The (0001) surface of α-quartz SiO2 [P3121] (7.3 Å film) was studied in DFT-PBE, where its IP equals 8.6 eV. In experiments on SiO2 (amorphous), the ionisation energy is 9.4 eV.
A sheet of Ga4TeSeS2 [Cm] (1 layer) was studied in MS2 (remark: doubtful), where its IP equals 5.7 eV.
The (001) face of ScLuO3 (scandium lutetium oxide) [C2/m, no. 12] (thickness t = 17.6 Å) was studied in DFT-PBEsol, where its IP equals 6.1 eV.
Within SCAN, the (001) face of rock-salt cesium chloride [Fm-3m, no. 225] (thickness t = 6.9 Å) is found to have an IP of 6.1 eV. As measured, CsCl (Pm-3m) has an ionisation energy of 7.71 eV (photoelectric threshold).
Within revTPSS, the (001) face of orthorhombic calcium bromide (thickness t = 10.8 Å) is found to have an IP of 6.5 eV.
Within HSE06@PBE, the (010) face of SnSiO4 [Cmmm, no. 65] (thickness t = 12.9 Å) is found to have an IP of 8.6 eV.
The (11-20) face of MgZn4S4Se [R3m, no. 160] (thickness t = 3.9 Å) was studied in PBEsol+D3, where its IP equals 6.2 eV.
Within DFT-PBE, the (11-20) surface of InGaN2 [P3m1] (8.5 Å film) is found to have an IP of 5.4 eV.
The (110) face of zinc-blende SiSn (8.6 Å slab, dangling bonds saturated with H) was studied in DFT-PBE, where its IP equals 4.6 eV.
The (010) surface of Ga2Al3Sb5 [Cm] (6.6 Å film) was studied in HSE06@PBE, where its IP equals 5.1 eV.
Within revPBE, the (100) face of hafnium dioxide [Pca2_1, no. 29] (thickness t = 7.9 Å) is found to have an IP of 6.9 eV.
Within DFT-HSE06, the (100) face of tetragonal strontium titanium oxide (thickness t = 5.6 Å) is found to have an IP of 6.4 eV. In the lab, SrTiO3 (cubic perovskite, Pm-3m) shows an ionisation energy of 7.5 eV ((001) face, photoelectron spectroscopy).
Within r2SCAN+D4, a two-dimensional crystal of InGaSe2 (indium gallium selenide) [P3m1, no. 156] (1-layer slab) (remark: doubtful) is found to have an IP of 6.3 eV.
Within DFT-r2SCAN, the (111) face of diamond-cubic germanium [Fd-3m, no. 227] (16.4 Å slab, dangling bonds saturated with H) is found to have an IP of 4.5 eV.
The (11-20) face of AlBN2 [P3m1, no. 156] (thickness t = 7.1 Å) was studied in DFT-PBE, where its IP equals 4.9 eV.
A two-dimensional crystal of romarchite (stannous oxide) (number of layers: 2) was studied in WC, where its IP equals 4.4 eV. Measurements on SnO (P4/nmm) find an ionisation energy of 4.65 eV (film, p-type, measured in air, photoelectron spectroscopy in air).
Within WC, a two-dimensional crystal of Hf3S4Se2 (remark: doubtful) is found to have an IP of 5.9 eV.
Within PBE+D3(BJ), a sheet of TaNbMo2O11 [R3m] (2 layers) (remark: doubtful) is found to have an IP of 8.8 eV.
Within HSE06@PBE, the (010) face of RbInBr4 (rubidium indium bromide) [P2_1/c, no. 14] (thickness t = 10.8 Å) is found to have an IP of 7.6 eV.
Within HSEsol, the (100) face of MgCdZn3Se5 (magnesium cadmium zinc selenide) [Imm2, no. 44] (thickness t = 6.1 Å) is found to have an IP of 6.3 eV.
Within DFT-PBEsol, the (010) face of Na2ZnGeO4 [C222_1, no. 20] (thickness t = 7.7 Å) is found to have an IP of 4.9 eV.
Within DFT (LDA), the (0001) face of layered hexagonal aluminum nitride (thickness t = 6.3 Å) is found to have an IP of 5.7 eV. When AlN (P63mc) is measured, the ionisation energy is 9.5 eV (air-exposed epitaxial film, unchanged after sputter and anneal, synchrotron ARUPS).
Within DFT-PBE, the (11-20) face of ScGaN2 (scandium gallium nitride) [P3m1, no. 156] (thickness t = 6.8 Å) is found to have an IP of 4.4 eV.
Within DFT (LDA), P substituting for O (site 1 of 3) in a sheet of MoO3 (4.17% P) (remark: doubtful) is found to have an IP of 7.4 eV.